Simulation summary

compound  symmetry  case  theory  remark  result  observed
Ti4Te5S3  Cm  -  HISS+SOC  -  calculated bandgap 0.00 eV  -
Ag3TeS3F  R3m  -  HSE06 hybrid DFT  -  average electron effective mass 0.47 mₑ  -
Ga3AgFe2  P4/mmm  -  DFT (PBEsol)  -  transverse wave speed c_T in a polycrystalline solid 2.429 km s⁻¹; Θ_D (elastic) 344.1 K  -
Ni4Pd4Fe  C2/m  +2% equibiaxial strain in (100)  HSE06 hybrid DFT  -  calculated bandgap 0.00 eV  -
Pt4RhSc5  P4/mmm  -  PET-OMAD-S (machine-learned potential)  -  frequency of the lowest Γ-point optical mode (negative values denote imaginary frequencies) 42.03 cm^-1  -
InNaS2  R-3m  -  DFT (PBEsol)  -  cell parameter a 3.800 angstrom; lattice constant c 19.90 angstrom; density 4.042 g/cm^3; mean nearest-neighbour (NN) spacing 2.694 angstrom  a = 3.803, c = 19.89 Å (powder, X-ray diffraction)
InNiY  Pnma  -  MS0  -  N(E) within ~0.4 eV of E_F 0.611 states/eV per atom  -
Fe5Ni6Al  Immm  -0.75% uniaxial strain along [001]  HSE06 hybrid DFT  -  N(E) within ~0.4 eV of E_F 0.283 states/eV per atom; spin polarisation in the vicinity of the Fermi level -25.46 %; highest spin moment of any atom 3.341 μ_B  -
MgZn2Hg2Te5  Cm  -  r2SCAN meta-GGA  -  average electron effective mass 0.09 mₑ  -
InPt2  P63/mmc  at 10 GPa  vdW-DF3-opt2  -  N(E) within ~0.2 eV of E_F 0.281 states/eV per atom  -
NiCo2Ir12  I4/m  +1.6% equibiaxial strain in (001)  DFT (PBEsol)  -  relative change in the (001) interplanar spacing -1.494 %  -
Ga4InPAs4  R3m  at 4 GPa  evGW0@PBEsol  -  calculated minimum direct energy gap 1.298 eV  -
RuTiHf2  P4/mmm  (001) in-plane biaxial strain of +1.5%, no out-of-plane cell relaxation  r2SCAN meta-GGA  -  N(E) within ~0.2 eV of E_F 1.227 states/eV per atom; mean magnitude of the group velocity on the Fermi surface 2.905 10⁵ m/s; strain energy 8.568 meV atom⁻¹; average in-plane stress (tensile positive) 5.166 GPa  -
CoIrPt4Al8  C2/m  -  r2SCAN+rVV10  -  N(E) within ~0.4 eV of E_F 0.173 states/eV per atom  -
InTi4N2S  P-6m2  +2.4% equibiaxial strain in (11-20)  r2SCAN meta-GGA  -  N(E) within ~0.2 eV of E_F 0.542 states/eV per atom; strain energy 15.63 meV atom⁻¹; average in-plane stress (tensile positive) 7.530 GPa  -
gallium niobate  C2/m  -  WC  -  calculated minimum direct energy gap 3.829 eV  -
Ni2AgIO6  R3  +1% equibiaxial strain in (0001)  HSE06 hybrid DFT  not the ground state  calculated bandgap 2.12 eV  -
Rh5Fe3  P4/mmm  -  r2SCAN+rVV10  -  magnetic moment 1.27 μB/atom  -
Ti2VSi2C5  P3m1  +3% equibiaxial strain in (11-20)  MACE-MPA-0 (machine-learned potential)  -  strain energy 16.23 meV atom⁻¹; average in-plane stress (tensile positive) 7.334 GPa  -
Cu2S3  R-3m  -  r2SCAN meta-GGA  doubtful: it includes the strain energy of another functional's geometry  enthalpy of formation -0.02 eV per atom  -
RhTeCl  C2/m  -  r2SCAN+D3(BJ)  doubtful  average electron effective mass 0.47 mₑ  -
Li8AuCu  I41/a  -1% equibiaxial strain in (001)  DFT (PBEsol)  -  atomic volume 15.7 Å³/atom  -
powellite (calcium molybdate)  -  -0.8% equibiaxial strain in (100)  HSE06 hybrid DFT  -  calculated minimum direct energy gap 5.018 eV; hole effective mass m_h* harmonically averaged over directions 2.091 mₑ; strain energy 0.900 meV atom⁻¹; average in-plane stress (tensile positive) -1.100 GPa  unstrained CaMoO4 (I41/a): band gap = 3.87 eV (powder, optical band gap)
CuAcF6  R-3m  -  DFT (PBEsol)  not the ground state; doubtful  hole effective mass m_h* harmonically averaged over directions 1.526 mₑ  -
CsRbCaH4  Cmcm  -  SCAN+rVV10  -  atomic volume 21.8 Å³/atom  -
Al3Cu2Ni2  I4mm  +2.4% equibiaxial strain in (001)  r2SCAN meta-GGA  -  relative change in the (001) interplanar spacing -3.069 %  -
LaGeTaO6  P42nm  -  SevenNet-0 (machine-learned potential)  -  frequency of the lowest Γ-point optical mode (negative values denote imaginary frequencies) 14.65 cm^-1  -
Sc2Ga4AlInO12  C2  +2% uniaxial strain along [100], other dimensions held  DD-r2SCANH  -  calculated minimum direct energy gap 5.577 eV  -
CuNi5Si4  P4/mmm  -  vdW-DF-cx  doubtful: it includes the strain energy of another functional's geometry  enthalpy of formation -0.34 eV per atom  -
HgPb4Te5  I4/mmm  -  r2SCAN meta-GGA  -  atomic volume 33.7 Å³/atom  -
GeSi4C2  R3m  +1.5% equibiaxial strain in (0001)  r2SCAN meta-GGA  -  relative change in the (0001) interplanar spacing -0.725 %  -
Sn2Ge3C  P3m1  -  MACE-MPA-0 (machine-learned potential)  -  enthalpy of formation 0.38 eV per atom  -